Calculated properties

Task: estimate the PBEsol result for CoIrRu in Imm2 (uniaxial strain ∥ [001]: -2.4%).
Answer: near-Fermi-level density of states (DOS, window half-width ≈ 0.2 eV) 1.132 states/eV per atom, mean Fermi velocity ⟨vF⟩ 3.850 10⁵ m/s, degree of spin polarisation around EF -18.57 % and max. atomic spin moment ms 0.890 Bohr magnetons

Q: What does mBJ give for titanium dioxide in P6_222 (remark: doubtful)?
A: The direction-averaged hole mass mh (harmonic mean) is 2.342 m0.
In the lab, TiO2 (anatase, I41/amd) shows a hole mass of 0.8 m_e.

Q: What does AM05 give for Zn4MgS3Se2 in R3m (uniaxial strain ∥ [1-100]: -1.2%)?
A: The direction-averaged hole mass mh (harmonic mean) is 0.399 m0, the strain-induced change in total energy is 0.753 meV atom⁻¹ and the σ (uniaxial, tension positive) is -0.904 GPa.

Q: What does PBEsol give for Mo4YN5 in P4/mmm?
A: The volume per atom is 17.6 Å³/atom.

Q: What does PBE give for zinc selenide (constrained to the ZnS lattice)?
A: The calculated smallest direct gap is 1.738 eV.
Experiment gives unstrained ZnSe (wurtzite, P63mc) a band gap of 2.8 eV.

Task: estimate the PBE0@PBE result for an atomically thin sheet of gallium(II) sulfide (+3% in-plane uniaxial strain perpendicular to the shortest lattice vector).
Answer: calculated energy gap 3.62 eV

Task: estimate the PBE result for Sn2GaHgO6 in R3 (biaxial ε∥ = +3%, (0001) plane).
Answer: near-Fermi-level density of states (DOS, window half-width ≈ 0.2 eV) 0.111 states/eV per atom

Task: estimate the PBE result for CSi9 in Cm.
Answer: volume per atom 18.0 Å³/atom

Q: What does mBJ give for VSe in Cmcm (at 8 GPa)?
A: The max. atomic spin moment ms is 2.172 Bohr magnetons.

Task: estimate the PBEsol result for BeNi in Pm-3m (+1.6% biaxial strain in the (001) plane).
Answer: volume per atom 8.7 Å³/atom

Q: What does SevenNet-0+D3(BJ) (machine-learned potential) give for Bi5AsSe4Te5 in P3m1?
A: The min. optical phonon freq. at Γ (imag. as negative) is -40.95 cm-1.

Q: What does PBE give for CoFeLi2P2 in P-4m2 (biaxial ε∥ = -1%, (001) plane) (remark: doubtful: the average over energy may be far from the value at the Fermi level itself, and can even change the other way)?
A: The near-Fermi-level density of states (DOS, window half-width ≈ 0.2 eV) is 0.236 states/eV per atom.

Task: estimate the PBEsol result for Al4PAs2Sb in Cm.
Answer: average distance from the Al site to its 4 nearest neighbors 2.492 angstrom

Task: estimate the GFN1-xTB (tight binding) result for rock-salt AgCl in Fm-3m (+3% biaxial strain in the (110) plane).
Answer: volume per atom 22.0 Å³/atom
In the lab, unstrained AgCl (Fm-3m) shows a volume of 21.33 Å³/atom (diffraction).

Task: estimate the r2SCAN result for Pb6SnSe7 in I4/mmm (-1% uniaxial strain along [001]).
Answer: calculated smallest direct gap 0.373 eV

Task: estimate the r2SCAN result for Al3Ga2ScN6 in P3m1.
Answer: CBM effective mass 1.02 m0

Task: estimate the PBE result for V2STe2 in P3m1 (biaxial ε∥ = -1.2%, (0001) plane).
Answer: direction-averaged in-plane stress σip (positive for tension) -2.658 GPa

Task: estimate the PBE result for Al3Ru2Ti3 in Pmm2.
Answer: volume per atom 15.1 Å³/atom

Task: estimate the HSE03 result for Cd3Mg4O7 in Imm2.
Answer: calculated smallest direct gap 2.434 eV

Task: estimate the LDA result for Co6TiGe6 in P6/mmm (-4.5% equibiaxial strain in (0001), other strain components zero).
Answer: near-Fermi-level density of states (DOS, window half-width ≈ 0.4 eV) 0.727 states/eV per atom

Q: What does PBEsol give for NbLaBa2O6 in C2/m?
A: The calculated energy gap is 3.12 eV.

Q: What does PBE give for NbTaO5 in Pmc2_1 (remark: doubtful)?
A: The CBM effective mass is 0.79 m0.

Q: What does PBEsol give for lithium bismuthate in R-3c?
A: The lattice parameter a is 5.405 angstrom, the cell parameter along the c axis is 14.22 angstrom, the calculated density is 7.308 g cm⁻³, the average nearest-neighbor distance is 1.952 angstrom and the closest interatomic contact involving bismuth is 2.113 angstrom.

Task: estimate the MACE-MPA-0 (machine-learned potential) result for PtS in P42/mmc (+1.5% biaxial strain in the (100) plane).
Answer: volume per atom 19.3 Å³/atom
In experiments on unstrained PtS (P42/mmc), the volume is 18.36 Å³/atom (diffraction).

Task: estimate the revTPSS result for molybdenum mononitride in P-6m2 (constrained to the TaN lattice).
Answer: near-Fermi-level density of states (DOS, window half-width ≈ 0.2 eV) 0.588 states/eV per atom and mean Fermi velocity ⟨vF⟩ 5.915 10⁵ m/s

Task: estimate the MACE-MPA-0 (machine-learned potential) result for ordered Mg0.5Zn0.5O in Cm (Cm ordering, 44% unlike pairs).
Answer: formation enthalpy -2.17 eV atom⁻¹

Q: What does r2SCAN give for HgNa2F4 in I4/mmm (at p = 2 GPa)?
A: The direction-averaged hole mass mh (harmonic mean) is 0.829 m0.

Task: estimate the LAK result for ZrTiN2 in C2/m (C2/m order) (remark: doubtful: it includes the strain energy of another functional's geometry).
Answer: formation enthalpy -1.77 eV atom⁻¹

Q: What does optB88-vdW give for 2H-silver (+2.4% equibiaxial strain in (10-10), other strain components zero)?
A: The min. optical phonon freq. at Γ (imag. as negative) is 56.90 cm-1.

Q: What does PBEsol give for InGaNAs in P3m1 (-1.2% uniaxial strain along [0001])?
A: The average strain perpendicular to the loading direction is 0.301 %.

Q: What does PBE give for TiSi4C5 in R3m?
A: The calculated smallest direct gap is 1.448 eV.

Task: estimate the PBE result for an atomically thin sheet of AlCrBr6.
Answer: max. atomic spin moment ms 2.959 Bohr magnetons